Calculated properties

DFT-PBEsol run on VHfS2Se2, two-dimensional crystal, uniaxial ε = +1% along the shortest lattice translation finished: magnetic moment = 0.18 μB/atom
DFT-PBEsol run on VO2(B) [C2/m, no. 12], under uniaxial strain of -3% in the [100] direction finished: magnetic moment = 0.33 μB/atom
DFT-PBEsol run on OsNi2Si [Fm-3m, no. 225], at the lattice parameters of MnNi2Si finished: magnetic moment = 0.00 μB/atom
WC run on MnFePtNi [Pmmm, no. 47] (remark: not the ground state) finished: magnetic moment = 1.34 μB/atom
DFT (LDA) run on ordered Zr0.5Ti0.5Cu [Cm, no. 8], under uniaxial strain of -0.5% in the [001] direction finished: magnetic moment = 0.00 μB/atom
optB88-vdW run on infinite-layer SrFeO2, ↑↓↑↓ spin stacking of (110) planes finished: magnetic moment = 0.00 μB/atom
DFT-PBE run on LiCo3Fe3Ge4 [R3m, no. 160], -0.5% equibiaxial strain in (11-20) finished: magnetic moment = 0.53 μB/atom
DFT-PBEsol run on Fe2Pd3 [I4/mmm, no. 139], at the lattice parameters of Fe2Co3 finished: magnetic moment = 1.36 μB/atom
DFT-PBE run on B20 MnSi [P213], +2% uniaxial strain along [110] finished: magnetic moment = 0.49 μB/atom [measured: unstrained MnSi (cubic B20, P213): saturation moment per atom = 0.2 μB (single crystal, SQUID magnetometry)]
PBE+U run on Na2MnCoO3 [P212121] finished: magnetic moment = 0.00 μB/atom
DFT-r2SCAN run on KCoGe3O8 [C2, no. 5] finished: magnetic moment = 0.00 μB/atom
DFT-PBEsol run on MgCuZn2O4 [Pm, no. 6] finished: magnetic moment = 0.12 μB/atom